r²SCAN+U+rVV10 run on VI2 (Pnnm) finished: enthalpy of formation = -0.69 eV/atom [observed: VI2 (CdI2 type, P-3m1): formation enthalpy -63 kcal/mol (298 K)]
r²SCAN+rVV10 run on Y2NF2 (P-3m1) finished: enthalpy of formation = -3.14 eV/atom
r²SCAN+rVV10 run on Cd2RaP2 (I4/mmm) finished: enthalpy of formation = -0.65 eV/atom
r2SCAN meta-GGA run on MgLiB (P63/mmc) finished: enthalpy of formation = -0.12 eV/atom
r²SCAN+U run on CoSiO3 (P21) finished: enthalpy of formation = -2.37 eV/atom
r2SCAN meta-GGA run on Fr2Ta4O11 (P-3m1) finished: enthalpy of formation = -2.89 eV/atom
r²SCAN+rVV10 run on PdK2P2 (Cmcm) finished: enthalpy of formation = -0.62 eV/atom
r2SCAN meta-GGA run on GdOF (I4/m) finished: enthalpy of formation = -3.91 eV/atom [observed: GdOF (R-3m): formation enthalpy -1201 kJ/mol (powder, 298 K, oxide melt drop solution calorimetry)]
DFT (PBE) run on Co4LaB (P6/mmm) finished: enthalpy of formation = -0.20 eV/atom
r2SCAN meta-GGA run on SrFeOS (I212121) finished: enthalpy of formation = -1.67 eV/atom
r²SCAN+U run on Mo2FeMgO8 (P1) finished: enthalpy of formation = -2.10 eV/atom
r²SCAN+U run on V4MnO5 (Cm) finished: enthalpy of formation = -1.96 eV/atom
r²SCAN+rVV10 run on Ba2IF3 (P-3m1) finished: enthalpy of formation = -3.72 eV/atom
DFT (PBE) run on CuF3 (P6322) finished: enthalpy of formation = -1.32 eV/atom
DFT (PBE) run on Mn2CuBaO6 (C2/m) finished: enthalpy of formation = -1.75 eV/atom
r²SCAN+D4 run on HfMoO7Se (P1) finished: enthalpy of formation = -2.21 eV/atom
r²SCAN+rVV10 run on Cu3Sb (Fm-3m) finished: enthalpy of formation = 0.20 eV/atom [observed: Cu3Sb (phase not stated): formation enthalpy -2.5 kcal/mol (298 K)]
DFT (PBE) run on SnMn3 (P63/mmc) finished: enthalpy of formation = 0.13 eV/atom
PBE+U run on RuCrO4 (P2/c) finished: enthalpy of formation = -1.71 eV/atom
HSEsol run on SrMg2As2 (P-3m1) finished: enthalpy of formation = -1.11 eV/atom
r²SCAN+rVV10 run on Pd2PbO6 (R-3) finished: enthalpy of formation = -0.61 eV/atom
DFT (PBE) run on PtHfSi (Pnma) finished: enthalpy of formation = -1.09 eV/atom
r2SCAN meta-GGA run on Ba2PbO4 (P42/ncm) finished: enthalpy of formation = -2.22 eV/atom
r²SCAN+rVV10 run on Li2CaI4 (Pmn21) finished: enthalpy of formation = -1.53 eV/atom